Crystal	Space group	System	Theory	Remark	Result	observed
CaScAl6	P4/mmm	biaxially strained by +3% in the (001) plane	DFT-PBEsol	-	density of states within about 0.2 eV of the Fermi energy 0.368 states/eV per atom; energy relative to the unstrained structure 16.51 meV atom⁻¹; ⟨σ∥⟩ (tension positive) 4.576 GPa	-
TlGeTe3	P2_1/m	1 GPa	DFT-r2SCAN	doubtful: the cells may differ in a second way, such as a distortion that only some of them made, so their differences needn't come from the stated change	density of states within about 0.2 eV of the Fermi energy 0.376 states/eV per atom	-
Lu2TeS	R-3m	-	PET-OMat-S (machine-learned potential)	-	cell volume per atom 23.4 Å3/atom	-
Zn4SSe2Te	C222	-	PET-OMat-S (machine-learned potential)	-	cell volume per atom 24.1 Å3/atom	-
Mo6Co7	R-3m	-	DFT-PBEsol	-	E_f -0.07 eV/atom	-
Rh2Pt2Ni3Al7	P4/mmm	-	DFT-HSE06	-	E_f -1.00 eV/atom	-
Ti5VC6	C2/m	same cell size and shape as Hf5VC6	DFT-PBEsol	-	density of states within about 0.4 eV of the Fermi energy 0.324 states/eV per atom	-
C4H14I2CoN2O6	P2_1/c	-	DFT-HSE06	-	calculated VBM–CBM gap 4.25 eV	-
MgZn4S4Te	I-4m2	-	MACE-MPA-0 (machine-learned potential)	-	Hill shear modulus 22.57 GPa; Young's modulus E in the Hill approximation 59.92 GPa; c11 96.24 GPa; c12 27.60 GPa; c13 49.63 GPa; c33 74.76 GPa	-
TaCo2	Fd-3m	-3% uniaxial strain along [111]	SevenNet-l3i5 (machine-learned potential)	-	cell volume per atom 12.6 Å3/atom	unstrained TaCo2 (Fd-3m): volume = 12.59 Å³/atom (diffraction)
TaTi3Bi2P2	P3m1	-	WC	-	density of states within about 0.2 eV of the Fermi energy 0.442 states/eV per atom	-
RuPt	P4/mmm	-	SCAN+rVV10	-	cell volume per atom 13.9 Å3/atom	-
In2Al2NAs3	Amm2	+4.5% shear, axes [100] and [001]	r²SCAN-L	doubtful: the average over energy may be far from the value at the Fermi level itself, and can even change the other way	density of states within about 0.2 eV of the Fermi energy 0.131 states/eV per atom	-
zinc metavanadate (ZnV2O6)	C2	uniaxial [100] strain of -3%, laterally clamped	DFT-PBEsol	doubtful	d_max from Zn to its first coordination shell 1.962 Å	-
SrGaBO4	Pnma	-	revTPSS	-	calculated smallest direct gap 3.935 eV	-
HfTi2PdNi3P4	Pm	8 GPa	rev-vdW-DF2	-	density of states within about 0.4 eV of the Fermi energy 0.360 states/eV per atom	-
Ta5Ti3	Im-3m	-	DFT-PBEsol	-	cell volume per atom 17.1 Å3/atom	-
Ga2TeSe	P63mc	-0.8% biaxial strain in the (0001) plane	DFT (LDA)	-	calculated VBM–CBM gap 0.46 eV	GaTe0.5Se0.5 (alloy, monoclinic, C2/m): band gap = 1.8 eV (nanostructure, photoluminescence)
Sn4PbSiN2	P2/m	-	DFT-r2SCAN	-	density of states within about 0.2 eV of the Fermi energy 0.388 states/eV per atom	-
AsSF	P2_1	-	r²SCAN+D3(BJ)	-	cell volume per atom 19.4 Å3/atom	-
PbCdSn2Se4	P2	-	DFT-r2SCAN	doubtful: it includes the strain energy of another functional's geometry	energy relative to the ordered I4/mmm structure 3.123 meV atom⁻¹	-
CoPtCuAl6	P4mm	-	PBEsol+DMFT	-	calculated VBM–CBM gap 0.00 eV	-
Zr2ZnAl	Pmmm	-	DFT-HSE06	without LO-TO splitting	highest Γ-point phonon frequency 279 1/cm	-
MgPt5Al2	I4/mmm	-	v2-sregTM	-	calculated VBM–CBM gap 0.00 eV	-